| Compound | Space group | Method | Remark | Result |
|---|---|---|---|---|
| Sr$_{2}$TaO$_{4}$ | I4/mmm | r²SCAN | - | magnetic moment 0.00 μB per atom |
| Cs$_{2}$Be$_{17}$FeHf$_{18}$Te$_{18}$ | C2 | r2SCAN+rVV10 | the magnetic order is undecided | magnetic moment 0.00 μB per atom |
| LiPrCo$_{26}$Ni$_{14}$Al$_{4}$B$_{12}$ | R3m | r²SCAN | 4f moments left out | largest atomic moment 1.59 μB; magnetisation 0.79 T; size of the spin polarisation at Fermi level 41 %; lead of parallel spins over the best other order 9 meV per magnetic atom |
| HfCu(102) surface | P4/nmm | GGA-PBEsol | - | surface energy 2.01 J/m² |
| NaOH·H$_{2}$O | Pbca | r2SCAN+rVV10 | - | energy above competing phases -13 meV/atom |
| Zn7Al22O40 | P1 | r²SCAN | - | volume 9.4 Å³ per atom |
| titanium monosulfide (TiS) | P-6m2 | r²SCAN | - | mean surface energy of the equilibrium shape 1.64 J/m²; flatness of the equilibrium shape 1.01; elongation of the equilibrium shape 1; sphericity of the equilibrium shape 0.95; formation energy of a 5 nm particle -1.459 eV per atom |
| Ba2MgF6 | I4/mmm | a hybrid's calculation of manganese's light (HSE06 ΔSCF on r2SCAN+U's structure, scaled to measurement) | - | energy of Mn²⁺'s emission 1.98 eV |
| K$_{2}$HfO$_{3}$(001) surface | Immm | r2SCAN+rVV10 | - | surface energy 0.30 J/m² |
| Sc$_{13}$Ru$_{7}$IrPt$_{6}$Si | P1 | r²SCAN | - | shear modulus 73 GPa; Young's modulus 191 GPa |
| Fe$_{2}$O(NO$_{3}$)$_{4}$ | C2 | r2SCAN+U+rVV10 | - | formation energy -0.63 eV per atom |
| MgCu2-type SrAl2 | Fd-3m | r²SCAN | - | spin polarisation of the current, negative for the minority spin 0.00 %; lowest plasma frequency of any direction 5.39 eV; highest plasma frequency of any direction 5.39 eV; resistivity times mean free path 13.4 10⁻¹⁶ Ω m²; resistivity times mean free path, along the best axis 13.4 10⁻¹⁶ Ω m²; resistivity times mean free path, along the worst axis 13.4 10⁻¹⁶ Ω m² |
| LiAlTa$_{2}$WO$_{10}$ | P-42$_{1}$m | r²SCAN | - | shear modulus 84 GPa; Young's modulus 212 GPa |
| MgCr2O7 | R-3m | r²SCAN | - | electronic permittivity by r2SCAN 2.80 |
| CuSi2O5 | C2/m | r2SCAN+U+rVV10 | - | formation energy -2.46 eV per atom |
| Sc$_{3}$GeSi$_{4}$ | Amm2 | r²SCAN | - | density 3.87 g/cm³; energy above competing phases 44 meV/atom; cohesive energy 4.94 eV/atom; states at Fermi level 0.41 per eV per atom |